{"formula": "ZrCuSn", "sg": "Pnma", "case": "(101) surface", "xc": "r²SCAN", "r2SCAN molecular adsorption energy of CH4 [eV]": -0.27}
{"formula": "methyldichlorosilane at 300 °C", "xc": "Our DFT code (PBE-D3)", "energy of the transition state on the oxide [eV]": 0.46, "energy change for the reaction on oxide [eV]": -0.26, "log (base 10) of the selectivity factor for oxide": -5.76, "log10 hole-coating exposure (Pa·s)": 1.38}
{"formula": "Pt3Cu2Ga intermetallic", "sg": "C2/m, No. 12", "xc": "r²SCAN", "density [g/cm^3]": 15.37, "decomposition energy (negative if stable) [meV per atom]": 207, "cohesive energy per atom [eV/atom]": 4.82, "N(E_F) [per eV per atom]": 0.51}
{"formula": "calcium palladium antimonide Ca3Pd15Sb2", "sg": "P4/mmm, No. 123", "xc": "r²SCAN", "enthalpy of formation [eV/atom]": -0.5}
{"formula": "barium copper mercury oxide Ba2CuHgO5", "sg": "P4/mmm, No. 123", "xc": "r²SCAN", "enthalpy of formation [eV/atom]": -1.5}
{"formula": "ordered AlTe0.5Se0.5", "sg": "P3m1, No. 156", "xc": "rev-vdW-DF2", "density [g/cm^3]": 3.85, "decomposition energy (negative if stable) [meV per atom]": 28}
{"formula": "Ruddlesden-Popper CoSr2O4", "xc": "r²SCAN", "remark": "the magnetic order is undecided", "magnetic moment [μB per atom]": 0.3}
{"formula": "GaSb:Zn ([Zn] = 10^20.62 cm⁻³, growth temperature 700 °C, anion share 0.9)", "xc": "VASP (PBEsol)", "log₁₀ of the hole density in cm⁻³": 20.62, "acceptor energy level [eV]": 0.0105}
{"formula": "Y2IrSn intermetallic", "sg": "Fm-3m, No. 225", "xc": "r²SCAN+rVV10", "enthalpy of formation [eV/atom]": -0.7}
{"formula": "V2Si2O9", "sg": "P3m1, No. 156", "xc": "r²SCAN", "enthalpy of formation [eV/atom]": -2.7}
{"formula": "BaAgP", "sg": "P4/nmm", "xc": "r²SCAN+rVV10", "density [g/cm^3]": 6.08, "decomposition energy (negative if stable) [meV per atom]": 139, "cohesive energy per atom [eV/atom]": 3.73}
{"formula": "LiErO2", "sg": "I41/amd", "xc": "r²SCAN", "density [g/cm^3]": 6.98, "decomposition energy (negative if stable) [meV per atom]": 16}
{"formula": "LiYF4", "sg": "I41/a", "xc": "r²SCAN", "enthalpy of formation [eV/atom]": -4.1}
{"formula": "thorium boride Th4B", "sg": "Pm-3m, No. 221", "xc": "r²SCAN+rVV10", "enthalpy of formation [eV/atom]": 0.1}
{"formula": "(Mg, In)-codoped GaN (10^17.3 and 10^19 cm⁻³, respectively) grown at 1400 °C with anion share 1 under a hydrogen partial pressure of 10^0 bar and post-annealed at 850 °C", "xc": "HSE (33% exact exchange)", "remark": "hydrogen from H2 or its compound with the anion, whichever gives it the lower chemical potential", "acceptor energy level [eV]": 0.461}
{"formula": "ZrSeS", "sg": "C2/m, No. 12", "xc": "r²SCAN+rVV10", "calculated band-gap energy [eV]": 1.0, "experiment": "ZrSeS (alloy, P-3m1): band gap = 1.32 eV (optical absorption)"}
{"formula": "SiNI", "sg": "Pca21, No. 29", "xc": "r²SCAN+D4", "enthalpy of formation [eV/atom]": -0.9}
{"formula": "Ir3Pt/Ru(0001)", "xc": "VASP (RPBE)", "d-band center [eV]": -2.17, "lowest ΔE for place exchange with the second layer [eV]": 0.13, "deviation of OH above the scaling line [eV]": 0.12, "overpotential η of oxygen reduction [V]": 0.925, "η_HER [V]": 0.10}
{"formula": "sodalite-type Mg4P6N12S", "case": "(100)-oriented surface, same orientation, cut at a different position", "xc": "r²SCAN", "remark": "may be polar", "surface energy [J m-2]": 2.3}
{"formula": "In5CuS8 thiospinel", "xc": "HSE06", "calculated direct gap E_g^dir [eV]": 1.24, "experiment": "In5CuS8 (alloy, Fd-3m): smallest direct gap = 1.62 eV (300 K, photoresponse edge of a surface barrier)"}
{"formula": "GaP:Zn ([Zn] = 10^17.24 cm⁻³, growth temperature 650 °C, anion share 0.5)", "xc": "HSE (33% exact exchange) defect energies in mass action", "remark": "an upper limit", "compensating charge density (log10 of the value in cm⁻³)": 12}
{"formula": "ScMg2 intermetallic", "sg": "P4/nmm, No. 129", "xc": "r²SCAN", "enthalpy of formation [eV/atom]": 0.0}
{"formula": "cadmium chloride CdCl2", "sg": "R-3m, No. 166", "xc": "HSE06", "calculated direct gap E_g^dir [eV]": 5.12, "experiment": "band gap = 6.4 eV (single crystal, near-normal-incidence reflectance)"}
{"formula": "polar HfO2 with an O_3c vacancy next to Ta and Sr (Δμ(O) = −4 eV)", "xc": "VASP (HSE06 single points, Freysoldt)", "adiabatic detrapping energy of the first captured electron [eV]": 2.55, "vertical excitation energy of the first trapped electron to the conduction band edge [eV]": 3.66, "U parameter of the defect centre [eV]": 0.818, "E_bind [eV]": 1.22}